Simulation summary

HSE06+D3 gives AlSeBr (Pca21) a calculated band gap of 4.60 eV.

DFT (PBE) predicts that Sr3EuS4 (Pm-3m) has a calculated band gap of 0.00 eV.

r²SCAN+rVV10 gives Cl1 Co2 Cs2 S2 (I4/mmm) a calculated band gap of 0.00 eV.

r²SCAN+rVV10 predicts that O4 Se1 Tc1 (C2/m) (without spin polarization) has a calculated band gap of 0.00 eV.

r2SCAN meta-GGA gives L21 ScNi2Sn a calculated band gap of 0.00 eV.

r²SCAN+U predicts that Cr1 Li2 O3 (C2/m) has a calculated band gap of 0.84 eV.

DFT (PBE) gives Cl4 Cs2 I2 Pt1 (I4/mmm) a calculated band gap of 1.09 eV.

r²SCAN+U gives F3 O1 V2 (Amm2) a calculated band gap of 0.57 eV.

HSE06 hybrid DFT gives Ca2AlAsO6 (R-3) a calculated band gap of 4.58 eV.

r2SCAN meta-GGA predicts that H6 Li1 Ni2 Zn1 (P4/mmm) has a calculated band gap of 0.00 eV.

HSE06 hybrid DFT gives I2 Mo2 Se1 (P1) a calculated band gap of 1.90 eV.

HSE06 hybrid DFT predicts that Br6 Ir1 Na1 Rb2 (P-3m1) has a calculated band gap of 3.13 eV.

HSEsol predicts that rubidium tetrachloropalladate (P4/mmm) has a calculated band gap of 3.34 eV.

r2SCAN meta-GGA predicts that covellite cupric sulfide (P63/mmc) has a calculated band gap of 0.00 eV.

G0W0 with spin-orbit coupling predicts that ordered Cs0.5Rb0.5F (P4/mmm) has a calculated band gap of 10.28 eV.

HSE06 hybrid DFT gives F5 Lu3 S1 Se1 (P63mc) a calculated band gap of 3.24 eV.

HSE06 hybrid DFT gives S3 Se1 Sn1 Zn2 (Cm) a calculated band gap of 2.00 eV.

HSE06 hybrid DFT gives Ir1 Sb2 (P21/c) a calculated band gap of 0.77 eV. Measurements on Ir1 Sb2 (P21/c) find a band gap of 0.98 eV (polycrystal, from high-temperature transport measurements).

HSE06 hybrid DFT gives Hg1 S4 Si1 Sr1 (I-4) a calculated band gap of 2.28 eV.

HSE06 hybrid DFT gives molybdenum ditelluride (Pmn21) a calculated band gap of 0.00 eV. When MoTe2 (2H) is measured, the band gap is 1.0 eV (bulk, approximate value).

r²SCAN+rVV10 predicts that H1 Li1 Nb2 O6 (Pmn21) has a calculated band gap of 3.17 eV.

r2SCAN meta-GGA predicts that Cd1 F1 O2 Sb1 (P21/m) has a calculated band gap of 2.54 eV.

r2SCAN meta-GGA predicts that Cl2 H1 Sc1 (P63/mmc) has a calculated band gap of 3.47 eV.

HSE06 hybrid DFT predicts that NaMgI3 (C2/c) has a calculated band gap of 4.25 eV.